HgZn4S2Te3 in Cm was studied in HSE06, where its calculated smallest valence-to-conduction band gap at the same k-point equals 1.488 eV.
Sr4Cd5La in P4/mmm was studied in SOGGA, where its formation energy equals -0.28 eV/atom.
SrSi4O9 in P-6c2 was studied in SevenNet-l3i5 (machine-learned potential), where its formation energy equals -2.83 eV/atom.
Within PET-OMat-S (machine-learned potential), CaAu4Bi4 in I4/m is found to have a cell volume per atom of 27.5 Å³/atom.
Within r2SCAN, SbAlPAs in Cm is found to have a formation energy of -0.13 eV/atom.
Within HSEsol, Zr3AlN in Cmcm (under uniaxial strain of -1.5% in the [001] direction) is found to have a density of states within about 0.2 eV of the Fermi energy of 0.392 states/eV per atom, a strain energy of 2.827 meV per atom and a σ (uniaxial, tension positive) of -3.641 GPa.
Within LAK, CaAuBi in P6_3mc is found to have a cell volume per atom of 28.3 Å³/atom. In the lab, CaAuBi (F-43m) shows a volume of 26.80 Å³/atom (diffraction).
Sr3MoO6 in P21/c (-1% biaxial strain in the (100) plane) was studied in r2SCAN, where its lattice constant a equals 5.845 Å, its b equals 6.018 Å, its c equals 10.07 Å, its calculated density equals 5.152 g/cm³, its average nearest-neighbor distance ⟨dNN⟩ equals 2.090 Å and its shortest O–neighbor distance in the first coordination shell equals 1.920 Å.
Within r2SCAN+D3(BJ), 1T-titanium disulphide is found to have an arithmetic mean of the Voigt and Reuss shear moduli of 32.34 GPa, a modulus of elasticity (Hill average) of 78.05 GPa, an elastic stiffness c11 of 158.0 GPa, an elastic stiffness c12 of 31.90 GPa, an elastic stiffness c13 of 10.86 GPa and an elastic stiffness c33 of 47.51 GPa.
Within PET-OMat-S (machine-learned potential), Ti3Co3RhAl in C222_1 is found to have a cell volume per atom of 13.4 Å³/atom.
Within r2SCAN, Fe3TlGe2 in P6/mmm (remark: not the ground state; doubtful) is found to have a formation energy of 0.12 eV/atom.
Within AM05, TiGeO4 in I-4 (biaxially strained by +1.5% in the (001) plane) is found to have a calculated smallest valence-to-conduction band gap at the same k-point of 4.573 eV.